1. SnHfS2Se2, isolated sheet: r²SCAN (remark: doubtful: the gap is so narrow that the bands may be crossed or inverted) theoretical band gap 0.10 eV
2. Zr2TiC3 [P-3m1]: GGA-PBEsol theoretical band gap 0.00 eV
3. ordered Ge0.7Si0.3 [No. 160]: GGA-PBEsol theoretical band gap 0.33 eV
4. ScTaPd2Ge2 [No. 160]: GW (G0W0 from PBEsol) theoretical band gap 0.79 eV
5. MoSeTe [No. 187], +2.25% (0001) biaxial strain: GGA-PBEsol theoretical band gap 0.23 eV
6. In3V3As8 [No. 6]: GGA-PBE theoretical band gap 0.00 eV
7. Sb2SiO5 [Cmc21]: GGA-PBEsol theoretical band gap 2.54 eV
8. Zn2SeTe [P-4m2]: PBE0 theoretical band gap 2.64 eV [measured: ZnSe0.5Te0.5 (alloy, F-43m): band gap 2.3 eV]
9. SnPtS4, isolated sheet, in-plane εxx = εyy = +2%: HSE06@PBE theoretical band gap 2.17 eV
10. Hg4Cr2As3I3 [Pm], no spin: GGA-PBEsol theoretical band gap 0.00 eV
11. ZnSO4 [No. 216], 3 GPa: HSE06@PBE theoretical band gap 6.56 eV
12. BiSbTe3, sheet, +1.5% biaxial strain in its plane: GLLB-SC theoretical band gap 1.27 eV
13. Cd2ZnSe3 [No. 156], +0.75% (11-20) biaxial strain: GGA-PBEsol theoretical band gap 0.50 eV [measured: unstrained Cd2ZnSe3 (alloy, P63mc): band gap 1.99 eV (295 K, photoluminescence)]
14. YSc2In2N5 [Imm2]: PBEsol0 theoretical band gap 2.66 eV
15. ordered Sn0.5Ge0.5Te [No. 166], +6.75% [1-100]/[0001] shear strain: B3LYP theoretical band gap 0.00 eV
16. SnZrSi2O8 [No. 156]: PBE0@PBE theoretical band gap 5.68 eV
17. Pb2SbPO6 [Fm-3m]: r²SCAN theoretical band gap 2.18 eV
18. ordered Cd0.75Hg0.25O [No. 12]: PBE+D3 theoretical band gap 0.40 eV
19. LaFeSi [No. 129]: GGA-PBE theoretical band gap 0.00 eV
20. Sn3SiGe5C9 [No. 157], -2% (0001) biaxial strain: HSE06@PBE theoretical band gap 1.81 eV
21. Ga2AsSb [Pmc21], -2% uniaxial strain along [100]: GGA-PBE theoretical band gap 0.00 eV [measured: unstrained GaAs0.5Sb0.5 (alloy, F-43m): band gap 0.81 eV]
22. WTiSSe3 [P3m1]: GFN1-xTB (tight binding) theoretical band gap 0.00 eV
23. Zr2GeSiO8 [I-4], -3.6% uniaxial strain along [001], other dimensions held: GGA-PBE theoretical band gap 4.26 eV
24. Mg2CdZn3O6 [No. 156], +2% (11-20) biaxial strain: rSCAN theoretical band gap 1.50 eV
25. ordered Na0.5Li0.5O4Cl [No. 38], +1.2% (100) biaxial strain: HSE03 theoretical band gap 7.05 eV
26. GeSi11 [No. 8], +2.4% (001) biaxial strain: HSE06@PBE theoretical band gap 0.82 eV
27. LaPTe3 [No. 11], lattice parameters set to LaAsTe3 values: GGA-PBE theoretical band gap 0.00 eV
28. CuV2O6 [No. 2], +0.75% (010) biaxial strain: GGA-PBEsol (remark: doubtful) theoretical band gap 0.42 eV
29. B2AsP [No. 160]: HSE theoretical band gap 1.81 eV
30. antifluorite Li2Te [No. 225]: PBE+D4 theoretical band gap 2.42 eV
31. Cs2IBr [P4/mmm]: HSE06@PBE theoretical band gap 4.56 eV
32. Mo4S2Se3Te3 [P3m1]: optB88-vdW theoretical band gap 0.00 eV